DFT results

[SevenNet-l3i5 (machine-learned potential)] AgTe2Tl (I-4m2, tetragonal): ΔEf = -0.05 eV/atom [observed: formation enthalpy = -62.1 kJ/mol, or -0.1609 eV/atom (298 K, EMF)]
[PET-MAD-S 1.6 (machine-learned potential)] Al4SbPAs2 (Pm), +1.5% uniaxial strain along [001]: volume = 24.0 Å^3/atom
[r2SCAN meta-GGA] GeN8Sn5 (F-43m, cubic), +3% uniaxial strain parallel to [001]: ρ = 7.202 g/cm3, mean nearest-neighbour (NN) spacing = 2.062 Å, minimum distance from Ge to its nearest neighbors = 1.979 Å, longest Ge bond length in the first coordination shell = 1.979 Å, average lateral strain = -0.871 %
[r2SCAN meta-GGA] BSi2Ta (P3m1, trigonal), in the unit cell of TaBGe2: mean nearest-neighbour (NN) spacing = 2.222 Å, d_avg (Si site to first-shell neighbours) = 2.443 Å
[DFT-LDA] InGaMgO4 (R3m), +2.4% shear strain between [1-100] and [0001]: mean nearest-neighbour (NN) spacing = 1.962 Å, minimum distance from Mg to its nearest neighbors = 1.954 Å, longest Mg bond length in the first coordination shell = 1.972 Å
[PET-OMat-S (machine-learned potential)] Sc4Te3 (R-3m, rhombohedral): lowest optical phonon frequency at Γ (imaginary shown as negative) = 61.28 cm-1
[DFT (PBE)] O4SiTe (Cmmm, orthorhombic) (remark: without LO-TO splitting): top zone-centre optical mode = 730 cm-1
[MACE-MPA-0 (machine-learned potential)] B2 CoFe (Pm-3m, cubic): ΔEf = -0.06 eV/atom
[DFT (PBEsol)] cubic strontium fluoride (Fm-3m, cubic), (110)-plane biaxial strain: -1.6%: calculated Eg = 6.88 eV
[PBE+D3(BJ)] MgO2Zn (P3m1, trigonal), (0001)-plane biaxial strain: +1.6%: calculated lowest direct band-gap energy E_dir = 1.542 eV [observed: MgO2Zn (alloy, P63mc): band gap = 4.5 eV (film)]
[DFT-LDA] FeB-type MnB (Pnma): magnetic moment per atom = 0.79 μB per atom [observed: saturation moment per atom = 0.96 μB (extrapolated to 0 K)]
[DFT-LDA] GeO4Zn3 (R3m, rhombohedral), (0001)-plane biaxial strain: +1%: E_strain = 1.485 meV/atom, avg. in-plane stress (+ = tension) = 2.065 GPa
[DFT (PBE)] yttrium niobate (P2_1/c, monoclinic), -2.4% uniaxial strain parallel to [001]: length of lattice vector a = 5.836 Å, lattice parameter b = 5.077 Å, lattice parameter c = 5.687 Å, ρ = 5.143 g/cm3, mean nearest-neighbour (NN) spacing = 2.018 Å, minimum distance from Nb to its nearest neighbors = 1.949 Å [observed: unstrained YNbO4 (C2/c): density = 5.52 g/cm³]
[DFT (PBE)] Zr2O3S (Pmm2), -1% biaxial strain in the (001) plane: effective mass of electrons = 0.66 m0
[DFT (PBE)] Fe10Mo2Tm (Immm, orthorhombic): ΔEf = -0.02 eV/atom
[r2SCAN+rVV10] layered perovskite distrontium ruthenate: N(E) within ~0.2 eV of EF = 0.487 states/eV per atom
[DFT-LDA] AlInSb2 (P-4m2, tetragonal), +1.5% strain along [001], no Poisson relaxation: mean nearest-neighbour (NN) spacing = 2.710 Å, minimum distance from Al to its nearest neighbors = 2.682 Å, longest Al bond length in the first coordination shell = 2.682 Å
[DFT (PBEsol)] Fe4CoO5 (I4/mmm): N(E) within ~0.2 eV of EF = 0.656 states/eV per atom, electron spin polarization in an energy window around EF = -97.20 %, maximum local spin moment = 3.471 μ_B
[PET-OMat-S+D3(BJ) (machine-learned potential)] marcasite-type FeSe2 (Pnnm): GH = 99.86 GPa, polycrystalline Young's modulus (Hill) = 241.7 GPa
[DFT (PBEsol)] Al2C3Ti5 MAX phase, (0001)-plane biaxial strain: +3%: N(E) within ~0.2 eV of EF = 0.304 states/eV per atom
[AM05] HfO4Zr (P-4m2, tetragonal), (001)-plane biaxial strain: +1%: volume = 11.2 Å^3/atom
[HSE06 hybrid DFT] WMoO6 (Amm2), +3.38% shear strain between [010] and [001]: calculated Eg = 2.41 eV
[GLLB-SC] HfPtS4 (P2/m, monoclinic) (remark: doubtful: the k-points may have missed a band edge, or a crossing of bands): effective mass of electrons = 0.42 m0
[MACE-MPA-0 (machine-learned potential)] CeRhHg2In3 (P-4m2) (remark: without LO-TO splitting): top zone-centre optical mode = 167 cm-1